Computed values

Task: estimate the r²SCAN result for cubic LiVIrAl in F-43m.
Answer: volume 13.2 Å³ per atom

Task: estimate the GFN1-xTB (tight binding) result for orthorhombic B3N2P in Fmm2 (under 1 GPa pressure).
Answer: volume 11.1 Å³ per atom

Task: estimate the GGA-PBEsol result for tetragonal NaNbO3 (sodium niobate) in P4mm.
Answer: volume 12.3 Å³ per atom
As measured, NaNbO3 (Pbcm) has a volume of 11.92 Å³/atom (diffraction).

Task: estimate the BEEF-vdW result for In2AlSb2As in P3m1.
Answer: volume 32.6 Å³ per atom

Task: estimate the GGA-PBEsol result for WCrS6 in P4/nmm.
Answer: volume 27.3 Å³ per atom

Q: What does MEAM (force field) give for monoclinic Fe2CoMn3 in P2/m (under 8 GPa pressure)?
A: The volume is 11.4 Å³ per atom.

Task: estimate the GGA-PBEsol result for rhombohedral BSc3Al3Sb7 in R3m.
Answer: volume 29.7 Å³ per atom

Task: estimate the HSE result for monoclinic Sr3MoO6 in C2/m.
Answer: volume 14.8 Å³ per atom

Q: What does SCAN+rVV10 give for orthorhombic HfTi2Ga4 in Immm?
A: The volume is 16.1 Å³ per atom.

Q: What does MACE-MPA-0 (machine-learned potential) give for LaSc3As4S4 in Pm?
A: The volume is 22.0 Å³ per atom.

Task: estimate the r²SCAN result for cubic BaAlO3 in Pm-3m.
Answer: volume 11.9 Å³ per atom

Task: estimate the GGA-PBEsol result for monoclinic Cs3RhF6 in C2/m (-2% axial strain in the [010] direction).
Answer: volume 20.8 Å³ per atom

Q: What does r²SCAN give for monoclinic FePd2Co2Pt4 in Cm?
A: The volume is 14.2 Å³ per atom.

Task: estimate the GGA-PBEsol result for trigonal VTi2Si3C6 in P3m1.
Answer: volume 11.3 Å³ per atom

Q: What does GGA-PBEsol give for orthorhombic In2Au4BiSb in Amm2?
A: The volume is 21.7 Å³ per atom.

Q: What does GGA-PBEsol give for triclinic KB3S5 in P1?
A: The volume is 20.4 Å³ per atom.